At the DFT (r2SCAN) level, ScPt7 [Fm-3m] (remark: metallic, and in good metals electrons carry most of the heat) shows an electronic part of the thermal conductivity at 300 K derived from the electrical resistivity via the W–F law of 54 W/mK, a B/G of 3.43, a compressional wave velocity of 4.22 km s⁻¹, a shear wave velocity of 1.93 km s⁻¹, a mean acoustic wave velocity of 2.18 km s⁻¹, a θ$_D$ of 260 K and a minimum lattice thermal conductivity κ$_{min}$ of 0.72 W/mK.
At the DFT (r2SCAN) level, gamma-MoC [P-6m2] (remark: metallic, and in good metals electrons carry most of the heat) shows an electronic part of the thermal conductivity at 300 K derived from the electrical resistivity via the W–F law of 87 W/mK, a B/G of 1.43, a compressional wave velocity of 9.01 km s⁻¹, a shear wave velocity of 5.41 km s⁻¹, a mean acoustic wave velocity of 5.99 km s⁻¹, a θ$_D$ of 818 K and a minimum lattice thermal conductivity κ$_{min}$ of 2.3 W/mK. Experimentally, MoC (phase not stated) has a Debye temperature of 620 K.
At the DFT (r2SCAN) level, Y$_2$PSe [#166] (remark: metallic, and in good metals electrons carry most of the heat) shows an electronic part of the thermal conductivity at 300 K derived from the electrical resistivity via the W–F law of 41 W/mK, a B/G of 1.50, a compressional wave velocity of 5.63 km s⁻¹, a shear wave velocity of 3.34 km s⁻¹, a mean acoustic wave velocity of 3.70 km s⁻¹, a θ$_D$ of 385 K and a minimum lattice thermal conductivity κ$_{min}$ of 0.84 W/mK.
At the DFT (r2SCAN) level, AlZn [#8] (remark: metallic, and in good metals electrons carry most of the heat) shows an electronic part of the thermal conductivity at 300 K derived from the electrical resistivity via the W–F law of 170 W/mK, a B/G of 2.83, a compressional wave velocity of 5.11 km s⁻¹, a shear wave velocity of 2.51 km s⁻¹, a mean acoustic wave velocity of 2.82 km s⁻¹, a θ$_D$ of 338 K and a minimum lattice thermal conductivity κ$_{min}$ of 0.92 W/mK.
According to DFT (r2SCAN), GaZnAu$_2$Ba [#119] (remark: metallic, and in good metals electrons carry most of the heat) has a carrier thermal conductivity LσT at 300 K calculated with PBEsol of 23 W/mK, a B/G of 4.74, a compressional wave velocity of 2.92 km s⁻¹, a shear wave velocity of 1.19 km s⁻¹, a mean acoustic wave velocity of 1.34 km s⁻¹, a θ$_D$ of 141 K and a minimum lattice thermal conductivity κ$_{min}$ of 0.36 W/mK.
According to DFT (r2SCAN), AgPtPd$_2$ [#65] (remark: metallic, and in good metals electrons carry most of the heat) has an electronic part of the thermal conductivity at 300 K derived from the electrical resistivity via the W–F law of 85 W/mK, a B/G of 3.09, a compressional wave velocity of 4.37 km s⁻¹, a shear wave velocity of 2.08 km s⁻¹, a mean acoustic wave velocity of 2.33 km s⁻¹, a θ$_D$ of 279 K and a minimum lattice thermal conductivity κ$_{min}$ of 0.76 W/mK.
At the DFT (r2SCAN) level, Nb$_2$Ba$_3$O$_7$ [#139] (remark: metallic, and in good metals electrons carry most of the heat) shows an electronic part of the thermal conductivity at 300 K derived from the electrical resistivity via the W–F law of 36 W/mK, a B/G of 2.04, a compressional wave velocity of 6.01 km s⁻¹, a shear wave velocity of 3.27 km s⁻¹, a mean acoustic wave velocity of 3.65 km s⁻¹, a θ$_D$ of 440 K and a minimum lattice thermal conductivity κ$_{min}$ of 1.1 W/mK.
At the DFT (r2SCAN) level, Rh$_6$WV [#187] (remark: metallic, and in good metals electrons carry most of the heat) shows an electronic part of the thermal conductivity at 300 K derived from the electrical resistivity via the W–F law of 46 W/mK, a B/G of 2.01, a compressional wave velocity of 6.19 km s⁻¹, a shear wave velocity of 3.38 km s⁻¹, a mean acoustic wave velocity of 3.77 km s⁻¹, a θ$_D$ of 469 K and a minimum lattice thermal conductivity κ$_{min}$ of 1.3 W/mK.
At the DFT (r2SCAN) level, ZnCuPt$_2$ [#139] (remark: metallic, and in good metals electrons carry most of the heat) shows an electronic part of the thermal conductivity at 300 K derived from the electrical resistivity via the W–F law of 190 W/mK, a B/G of 3.15, a compressional wave velocity of 4.32 km s⁻¹, a shear wave velocity of 2.04 km s⁻¹, a mean acoustic wave velocity of 2.30 km s⁻¹, a θ$_D$ of 285 K and a minimum lattice thermal conductivity κ$_{min}$ of 0.81 W/mK.
According to DFT (r2SCAN), Rh$_2$SrGeP [#107] (remark: metallic, and in good metals electrons carry most of the heat) has a carrier thermal conductivity LσT at 300 K calculated with PBEsol of 25 W/mK, a B/G of 1.78, a compressional wave velocity of 4.42 km s⁻¹, a shear wave velocity of 2.50 km s⁻¹, a mean acoustic wave velocity of 2.78 km s⁻¹, a θ$_D$ of 310 K and a minimum lattice thermal conductivity κ$_{min}$ of 0.73 W/mK.
At the DFT (r2SCAN) level, LaTa2Ir2 [I4/mmm] (remark: metallic, and in good metals electrons carry most of the heat) shows an electronic part of the thermal conductivity at 300 K derived from the electrical resistivity via the W–F law of 42 W/mK, a B/G of 2.69, a compressional wave velocity of 4.16 km s⁻¹, a shear wave velocity of 2.07 km s⁻¹, a mean acoustic wave velocity of 2.32 km s⁻¹, a θ$_D$ of 250 K and a minimum lattice thermal conductivity κ$_{min}$ of 0.60 W/mK.
According to r2SCAN+rVV10, Ba2PtCu [R3m] (remark: metallic, and in good metals electrons carry most of the heat) has a Wiedemann–Franz estimate of the electron thermal conductivity in r2SCAN at 300 K of 21 W/mK, a B/G of 3.03, a compressional wave velocity of 2.23 km s⁻¹, a shear wave velocity of 1.07 km s⁻¹, a mean acoustic wave velocity of 1.20 km s⁻¹, a θ$_D$ of 108 K and a minimum lattice thermal conductivity κ$_{min}$ of 0.22 W/mK.
According to DFT (r2SCAN), hcp Ti (remark: metallic, and in good metals electrons carry most of the heat) has an electronic part of the thermal conductivity at 300 K derived from the electrical resistivity via the W–F law of 16 W/mK, a B/G of 2.19, a compressional wave velocity of 6.41 km s⁻¹, a shear wave velocity of 3.41 km s⁻¹, a mean acoustic wave velocity of 3.82 km s⁻¹, a θ$_D$ of 439 K and a minimum lattice thermal conductivity κ$_{min}$ of 1.1 W/mK. In experiments on it, the longitudinal speed of sound is 6.071 km/s, the transverse speed of sound is 3.125 km/s (polycrystal, 295 K), the mean speed of sound is 3.499 km/s (Debye average of CRC Handbook measured speeds) and the Debye temperature is 415 K (α, A3).
At the DFT (r2SCAN) level, AlPtHo [#62] (remark: metallic, and in good metals electrons carry most of the heat) shows an electronic part of the thermal conductivity at 300 K derived from the electrical resistivity via the W–F law of 23 W/mK, a B/G of 3.07, a compressional wave velocity of 4.02 km s⁻¹, a shear wave velocity of 1.92 km s⁻¹, a mean acoustic wave velocity of 2.16 km s⁻¹, a θ$_D$ of 239 K and a minimum lattice thermal conductivity κ$_{min}$ of 0.61 W/mK.
At the DFT (r2SCAN) level, AgAu5Si [P4/mmm] (remark: metallic, and in good metals electrons carry most of the heat) shows an electronic part of the thermal conductivity at 300 K derived from the electrical resistivity via the W–F law of 78 W/mK, a B/G of 5.06, a compressional wave velocity of 3.39 km s⁻¹, a shear wave velocity of 1.34 km s⁻¹, a mean acoustic wave velocity of 1.52 km s⁻¹, a θ$_D$ of 174 K and a minimum lattice thermal conductivity κ$_{min}$ of 0.50 W/mK.
At the DFT (r2SCAN) level, AlZnMg [#189] (remark: metallic, and in good metals electrons carry most of the heat) shows an electronic part of the thermal conductivity at 300 K derived from the electrical resistivity via the W–F law of 90 W/mK, a B/G of 2.22, a compressional wave velocity of 5.44 km s⁻¹, a shear wave velocity of 2.88 km s⁻¹, a mean acoustic wave velocity of 3.22 km s⁻¹, a θ$_D$ of 369 K and a minimum lattice thermal conductivity κ$_{min}$ of 0.92 W/mK.
According to DFT (r2SCAN), Pd$_5$Si$_2$ [#15] (remark: metallic, and in good metals electrons carry most of the heat) has an electronic part of the thermal conductivity at 300 K derived from the electrical resistivity via the W–F law of 26 W/mK, a B/G of 4.99, a compressional wave velocity of 4.70 km s⁻¹, a shear wave velocity of 1.87 km s⁻¹, a mean acoustic wave velocity of 2.12 km s⁻¹, a θ$_D$ of 258 K and a minimum lattice thermal conductivity κ$_{min}$ of 0.78 W/mK.
At the DFT (r2SCAN) level, CaNiGeSi2 [I4mm] (remark: metallic, and in good metals electrons carry most of the heat) shows an electronic part of the thermal conductivity at 300 K derived from the electrical resistivity via the W–F law of 31 W/mK, a B/G of 1.87, a compressional wave velocity of 6.07 km s⁻¹, a shear wave velocity of 3.39 km s⁻¹, a mean acoustic wave velocity of 3.77 km s⁻¹, a θ$_D$ of 440 K and a minimum lattice thermal conductivity κ$_{min}$ of 1.1 W/mK.
At the DFT (r2SCAN) level, NbPS [#71] (remark: metallic, and in good metals electrons carry most of the heat) shows an electronic part of the thermal conductivity at 300 K derived from the electrical resistivity via the W–F law of 7.8 W/mK, a B/G of 1.78, a compressional wave velocity of 7.05 km s⁻¹, a shear wave velocity of 3.99 km s⁻¹, a mean acoustic wave velocity of 4.44 km s⁻¹, a θ$_D$ of 521 K and a minimum lattice thermal conductivity κ$_{min}$ of 1.3 W/mK.
At the DFT (r2SCAN) level, Ir$_4$Fe$_3$ [#139] (remark: metallic, and in good metals electrons carry most of the heat) shows a carrier thermal conductivity LσT at 300 K calculated with PBEsol of 28 W/mK, a B/G of 2.24, a compressional wave velocity of 4.95 km s⁻¹, a shear wave velocity of 2.62 km s⁻¹, a mean acoustic wave velocity of 2.93 km s⁻¹, a θ$_D$ of 367 K and a minimum lattice thermal conductivity κ$_{min}$ of 1.0 W/mK.
According to DFT (r2SCAN), antiperovskite PdMn$_3$N (remark: metallic, and in good metals electrons carry most of the heat) has a carrier thermal conductivity LσT at 300 K calculated with PBEsol of 10 W/mK, a B/G of 1.78, a compressional wave velocity of 5.62 km s⁻¹, a shear wave velocity of 3.19 km s⁻¹, a mean acoustic wave velocity of 3.55 km s⁻¹, a θ$_D$ of 454 K and a minimum lattice thermal conductivity κ$_{min}$ of 1.2 W/mK.
According to DFT (r2SCAN), ZnMgSr$_2$ [#123] (remark: metallic, and in good metals electrons carry most of the heat) has an electronic part of the thermal conductivity at 300 K derived from the electrical resistivity via the W–F law of 25 W/mK, a B/G of 1.54, a compressional wave velocity of 3.57 km s⁻¹, a shear wave velocity of 2.11 km s⁻¹, a mean acoustic wave velocity of 2.34 km s⁻¹, a θ$_D$ of 217 K and a minimum lattice thermal conductivity κ$_{min}$ of 0.42 W/mK.
At the DFT (r2SCAN) level, AlHf$_3$B$_8$ [#191] (remark: metallic, and in good metals electrons carry most of the heat) shows an electronic part of the thermal conductivity at 300 K derived from the electrical resistivity via the W–F law of 62 W/mK, a B/G of 1.40, a compressional wave velocity of 6.97 km s⁻¹, a shear wave velocity of 4.22 km s⁻¹, a mean acoustic wave velocity of 4.66 km s⁻¹, a θ$_D$ of 654 K and a minimum lattice thermal conductivity κ$_{min}$ of 1.9 W/mK.
At the DFT (r2SCAN) level, half-Heusler BiNiMg (remark: metallic, and in good metals electrons carry most of the heat) shows an electronic part of the thermal conductivity at 300 K derived from the electrical resistivity via the W–F law of 74 W/mK, a B/G of 1.99, a compressional wave velocity of 4.00 km s⁻¹, a shear wave velocity of 2.20 km s⁻¹, a mean acoustic wave velocity of 2.45 km s⁻¹, a θ$_D$ of 269 K and a minimum lattice thermal conductivity κ$_{min}$ of 0.64 W/mK.